Calculated properties

According to r2SCAN, Co2MnSn in Fm-3m has an E_f of -0.1 eV per atom. Experiment gives it a formation enthalpy of -62.5 kJ/mol, or -0.162 eV per atom (give or take 0.029, at 298 K, by direct synthesis calorimetry). At the r2SCAN level, ordered Mg₀.₅Zn₀.₅Mn in P3m1, No. 156 shows an E_f of 0.0 eV per atom. At the r²SCAN+U level, Ca₁₁Fe₂O₁₄ (calcium iron oxide) in P3̄m1, No. 164 shows an E_f of -3.0 eV per atom. At the r2SCAN level, Nb5Te4 in I4/m shows an E_f of -0.4 eV per atom. According to r2SCAN, MgAl2O4 in Pmn21 has an E_f of -3.1 eV per atom. When MgAl2O4 (spinel, Fd-3m) is measured, the formation enthalpy is -2307.8 kJ/mol. At the r²SCAN+rVV10 level, RuNb₂O₇ (ruthenium niobium oxide) in C2/c, No. 15 shows an E_f of -2.4 eV per atom. At the r²SCAN+U+rVV10 level, vanadium diiodide in Pnnm, No. 58 shows an E_f of -0.7 eV per atom. When VI2 (CdI2 type, P-3m1) is measured, the formation enthalpy is -252 kJ/mol. At the r²SCAN+rVV10 level, AgSbTeSe in R3m, No. 160 shows an E_f of -0.2 eV per atom. At the r2SCAN level, Ta2Ni8Cu2Zn5Al3 in P-6m2 shows an E_f of -0.3 eV per atom. According to r2SCAN, La₃Th₃PaO₁₃ (lanthanum thorium protactinium oxide) in R3m, No. 160 has an E_f of -4.0 eV per atom. According to r²SCAN+rVV10, CdFe₂S₄ (cadmium iron sulfide) in P3̄m1, No. 164 has an E_f of -0.5 eV per atom. At the r2SCAN level, the Zr-Co-In compound Zr₆CoIn₂ in P6̄2m, No. 189 shows an E_f of -0.3 eV per atom.